{"compound": "NdRh6Ge4", "space_group": "P-6m2", "system": "at 16 GPa", "method": "SG4", "remark": "doubtful", "refractive index at 589 nm": 3.508, "extinction coefficient at 589 nm": 3.094}
{"compound": "Zn2PbSrO2S2", "space_group": "P3m1", "method": "vdW-DF3-opt2", "remark": "doubtful", "hole mass (harmonic mean over directions) [m_e]": 1.394}
{"compound": "Sr2RuAlO6", "space_group": "Fm-3m", "method": "r2SCAN", "remark": "not the ground state", "computed band gap [eV]": 0.54}
{"compound": "C36H22Br3N10", "space_group": "P-1", "system": "at 0.5 GPa", "method": "rVV10", "largest spin moment on one atom [μB]": 0.000}
{"compound": "Ga3Fe", "space_group": "P4_2/mnm", "system": "-0.75% uniaxial deformation along [100]", "experiment": "unstrained Ga3Fe (P42/mnm): a = 6.253, c = 6.546 Å (1.5 K, neutron powder diffraction)", "method": "HSE06", "lattice constant c [Å]": 6.481, "density [g/cm³]": 7.135, "mean distance to the nearest neighbour [Å]": 2.348, "shortest distance from Fe to its first shell of neighbours [Å]": 2.324, "longest distance from Fe to its first shell of neighbours [Å]": 2.730, "mean transverse strain [%]": 0.213}
{"compound": "ordered Ga2.5Al0.5NAs2", "space_group": "Cm", "system": "-3% uniaxial deformation along [001]", "method": "r2SCAN", "lattice constant a [Å]": 16.20, "lattice constant b [Å]": 3.743, "lattice constant c [Å]": 7.351, "density [g/cm³]": 5.375, "mean distance to the nearest neighbour [Å]": 2.151, "shortest distance from As to its first shell of neighbours [Å]": 2.349}
{"compound": "Sn3TiS8", "space_group": "R-3m", "system": "(11-20) in-plane biaxial strain of +1%", "method": "r2SCAN", "computed band gap [eV]": 0.81}
{"compound": "ZnSb2Te", "space_group": "R3m", "method": "PET-OMAD-S+D3(BJ) (machine-learned potential)", "volume [Å³/atom]": 28.8}
{"compound": "InCuIrTi", "space_group": "F-43m", "method": "optB88-vdW", "density of states within about 0.2 eV of the Fermi level [states/eV per atom]": 0.864, "mean Fermi velocity [10⁵ m/s]": 2.843}
{"compound": "AlBNSb", "space_group": "P3m1", "system": "P = 2 GPa", "method": "r2SCAN+rVV10", "change in volume [%]": -2.498}
{"compound": "TaNbN2", "space_group": "Imm2", "system": "+1.6% biaxial strain in the (001) plane", "method": "r2SCAN", "volume [Å³/atom]": 11.1}
{"compound": "C5H3ClN2O2", "space_group": "P1", "system": "P = 8 GPa", "experiment": "C5H3ClN2O2 (P1) at ambient pressure: volume = 11.50 Å³/atom (100 K, diffraction)", "method": "r2SCAN+D3(BJ)", "volume [Å³/atom]": 8.8}
{"compound": "HfIn2MgO6", "space_group": "R-3", "method": "r2SCAN0", "computed smallest direct gap [eV]": 5.511}
{"compound": "PbBi2FeO6", "space_group": "R3", "system": "R3 configuration, 42% heteroatomic pairs", "method": "PBEsol", "density of states within about 0.4 eV of the Fermi level [states/eV per atom]": 0.342, "spin polarisation near the Fermi level [%]": -90.39, "largest spin moment on one atom [μB]": 1.633}
{"compound": "Al5ZnSc6", "space_group": "Cmmm", "method": "r2SCAN", "density of states within about 0.4 eV of the Fermi level [states/eV per atom]": 0.462}
{"compound": "PtLiRbF6", "space_group": "P312", "method": "PBEsol", "shear modulus (Hill average) [GPa]": 11.39, "Young's modulus (Hill average) [GPa]": 29.86, "elastic constant C11 [GPa]": 40.90, "elastic constant C12 [GPa]": 18.33, "elastic constant C13 [GPa]": 18.86}